Calculated properties

r²SCAN+D3(BJ)-ATM gives barium gallate (space group No. 88) a theoretical lowest direct band-gap energy E_dir of 2.325 eV.
HSE06 predicts that PtCuPSe2 (space group No. 36) (remark: doubtful) has a theoretical lowest direct band-gap energy E_dir of 0.977 eV.
HLE17 gives AlSiCN (space group No. 156) (under biaxial strain of +2.4% in the (0001) plane) a theoretical lowest direct band-gap energy E_dir of 4.538 eV.
r²SCAN predicts that Cd3As2O8 (space group P-1) (on the lattice of Cu3As2O8) has a theoretical lowest direct band-gap energy E_dir of 2.474 eV.
DD-RSH-CAM gives ScIn2N3 (space group No. 156) a theoretical lowest direct band-gap energy E_dir of 1.585 eV.
v2-sregTM predicts that ordered Si0.5Ge0.5 (space group No. 166) (under biaxial strain of -0.75% in the (0001) plane) has a theoretical lowest direct band-gap energy E_dir of 0.825 eV.
HSE06 gives ilmenite-type zinc metagermanate (space group No. 148) (under biaxial strain of -1.2% in the (0001) plane) a theoretical lowest direct band-gap energy E_dir of 4.763 eV.
HSE06+D3(BJ) gives TeSe2 (space group C2/m) (+1% uniaxial strain along [001]) (remark: doubtful: it relaxed to a cell whose proportions differ from the given one's by over 8%) a theoretical lowest direct band-gap energy E_dir of 0.777 eV, a strain-induced change in total energy of 0.419 meV per atom and a uniaxial normal stress (compression negative) of 0.561 GPa.
HSE06 predicts that ordered Mg0.8Zn0.2S (space group No. 119) has a theoretical lowest direct band-gap energy E_dir of 4.155 eV.
HSE06 gives Na2MgGeTe4 (space group No. 121) a theoretical lowest direct band-gap energy E_dir of 0.971 eV.
evGW@r²SCAN gives thallium(I) orthovanadate (space group No. 44) (-1.5% strain applied along the [100] axis) a theoretical lowest direct band-gap energy E_dir of 4.378 eV.
r²SCAN+D3(BJ) predicts that Cu2TeBr6 (space group No. 148) (+2.4% strain applied along the [1-100] axis) has a theoretical lowest direct band-gap energy E_dir of 1.377 eV.
HSE06 gives indium monochloride (space group No. 63) (under biaxial strain of +1.5% in the (001) plane, other dimensions fixed) a theoretical lowest direct band-gap energy E_dir of 2.014 eV.
HSE06 gives SnC (space group R3m) a theoretical lowest direct band-gap energy E_dir of 1.623 eV.
HSE06 gives K2PtCl6-type rubidium hexachlorohafnate a theoretical lowest direct band-gap energy E_dir of 5.556 eV.
Experiment gives SrIn2O4 (Pnma) a band gap of 3.6 eV (tunnel structure). HSE06 gives calcium ferrite-type strontium indium oxide a theoretical lowest direct band-gap energy E_dir of 3.568 eV.
Experiment gives La2O3 (C-form, Ia-3) an optical gap of 5.6 eV (film, onset of strong absorption, UV absorption edge). DD-RSH-CAM gives lanthanum(III) oxide (space group No. 167) a theoretical lowest direct band-gap energy E_dir of 6.663 eV.
When BN (hexagonal (layered), P63/mmc) is measured, the smallest direct gap is 6.42 eV (film, 300 K, photocurrent excitation spectroscopy). HSE06 predicts that rhombohedral boron nitride (under biaxial strain of -1% in the (0001) plane) has a theoretical lowest direct band-gap energy E_dir of 6.185 eV.
r²SCAN predicts that ordered Sn0.5Ge0.5S (space group No. 8) (remark: doubtful: it relaxed to a cell whose proportions differ from the given one's by over 8%) has a theoretical lowest direct band-gap energy E_dir of 0.377 eV.
HSE06 predicts that zinc silicon nitride (space group No. 160) has a theoretical lowest direct band-gap energy E_dir of 2.057 eV.
r²SCAN gives potassium hexafluoroarsenate(V) (space group No. 148) (-1.5% strain applied along the [0001] axis) a theoretical lowest direct band-gap energy E_dir of 6.547 eV.
B3PW91 gives Zn2GaAl3O8 (space group R-3m) (-1.2% biaxial strain in the (0001) plane) a theoretical lowest direct band-gap energy E_dir of 5.889 eV.
r²SCAN50 gives Rb2ThAu2Te4 (space group C2/m) (on the lattice of K2ThAu2Te4) a theoretical lowest direct band-gap energy E_dir of 3.215 eV.
evGW0@PBEsol gives Ag3AlGa2O6 (space group No. 12) a theoretical lowest direct band-gap energy E_dir of 2.424 eV.